[GFN1-xTB (tight binding)] Ga3Al2As4Sb (R3m): c44 = 22.90 GPa, νH = 0.321, estimated Vickers hardness (empirical correlation) = 3.641 GPa, polycrystalline longitudinal elastic wave velocity vl = 4.392 km/s, S-wave velocity of the polycrystalline material = 2.257 km/s, Debye temperature from elastic wave velocities = 260.9 K
[evGW@r2SCAN] RbAgSe (P63/mmc): calculated lowest direct band-gap energy E_dir = 1.031 eV
[LDA] Si3Te4 (R-3m) (remark: doubtful): mean density of states in a window of roughly ±0.2 eV centred on EF = 0.496 states/eV per atom
[HSE06] Li2TaNbO6 (Imm2): calculated lowest direct band-gap energy E_dir = 4.190 eV, orientationally averaged effective hole mass (harmonic average) = 1.550 m0
[r²SCAN] SnSi7 (Cm): volume = 22 Å³ per atom
[HSE06] TaSnSi2CGe3 (Cm) (remark: without LO-TO splitting): highest Γ-point phonon frequency = 801 cm⁻¹
[r²SCAN] Sn5GeSi3C (Cm): shortest C–neighbor distance in the first coordination shell = 2.219 Å, first-shell C bond distance (max.) = 2.371 Å
[r²SCAN] HfTa2WO10 (P4mm), +3.6% shear strain between [110] and [001]: lowest Γ-point phonon frequency excluding acoustic modes (imaginary reported as negative) = -30.95 cm⁻¹
[r²SCAN] GaAlB2Sb4 (Pmm2), +3% biaxial strain in the (001) plane: volume = 24 Å³ per atom
[HSE06] ScGaN2 (Cm), uniaxial strain ε = -2% along [010]: first-shell Sc bond distance (max.) = 2.179 Å, average strain perpendicular to the loading direction = 0.757 %
[PBEsol] Ca2Co2AgAuGe4 (C222) (remark: not the ground state): volume = 18 Å³ per atom
[BEEF-vdW] NiPtAg2O4 (P2/m), uniaxial strain ε = -3% along [010]: lowest Γ-point phonon frequency excluding acoustic modes (imaginary reported as negative) = 18.29 cm⁻¹
[r²SCAN] MnSi2 (I4/mcm) (remark: without LO-TO splitting): highest Γ-point phonon frequency = 421 cm⁻¹
[PBEsol] RbSrSb (P4/nmm): calculated band gap Eg = 1.2 eV
[r2SCAN+D3(BJ)-ATM] In4Al3P6Bi (Cm) (remark: doubtful): orientationally averaged effective hole mass (harmonic average) = 0.230 m0
[r²SCAN] MoHgInF6 (P312) (remark: doubtful): CBM effective mass = 6.78 m0
[PBEsol] MnIr8 (I4/mmm): mean density of states in a window of roughly ±0.2 eV centred on EF = 0.818 states/eV per atom, near-EF spin polarization = 3.53 %, VRH shear modulus G = 232.7 GPa, Young's modulus (Voigt–Reuss–Hill average) = 573.3 GPa, c11 = 694.8 GPa, c12 = 139.5 GPa
[revM06] InAl2P3 (P3m1): calculated lowest direct band-gap energy E_dir = 4.121 eV
[PBEsol+DMFT] MnFe3Ni2Ge2 (Fmmm): largest paramagnetic-state d-shell local moment at long times = 3.085 Bohr magnetons, largest unscreened (instantaneous) d-shell local moment = 3.343 Bohr magnetons
[rev-vdW-DF2] PtSe2I6 (P-1) (remark: doubtful: the gap is so narrow that the bands may be inverted): CBM effective mass = 0.12 m0
[r2SCAN-L] Co2AlSi2 (P-3m1): E_form = -0.4 eV per atom
[HSE06] Ir4Sb4TeSe3 (R3): calculated lowest direct band-gap energy E_dir = 1.936 eV
[r²SCAN] Ti3N4 (C2/m): volume = 11 Å³ per atom
[MACE-MPA-0 (machine-learned potential)] SrPdAuSi2 (I-4m2), uniaxially strained by +2.4% along [110], zero transverse strain: lowest Γ-point phonon frequency excluding acoustic modes (imaginary reported as negative) = 48.30 cm⁻¹
[r²SCAN] NaSr2AcTe2Se2 (P2/m), uniaxial strain ε = +2% along [010] (remark: without LO-TO splitting): highest Γ-point phonon frequency = 170 cm⁻¹
[LDA] W2Se3Te (P3m1), +3% biaxial strain in the (0001) plane, other dimensions held: strain energy per atom = 24.63 meV per atom, mean biaxial stress (tension positive) = 6.064 GPa
[PBEsol] Ag2Si (R-3m), fixed Li2Si cell: ρλ along the c-axis = 21.74 10⁻¹⁶ Ω m²
[PET-OMAD-S (machine-learned potential)] In4NP2As (Amm2): K0 = 69 GPa
[PET-OMAD-S (machine-learned potential)] GaSb (Fm-3m): E_form = 0.0 eV per atom; vs measured: GaSb (F-43m): formation enthalpy = -41.9 kJ/mol, or -0.217 eV per atom
[PBEsol] Ga2Al3As5 (Cm), uniaxial strain ε = -1.6% along [100]: volume = 23 Å³ per atom
[r2SCAN+D3(BJ)] AlSe (Fm-3m): calculated band gap Eg = 0.0 eV
[HSE06] Ba3ZnN2O (P4/mmm): calculated band gap Eg = 1.3 eV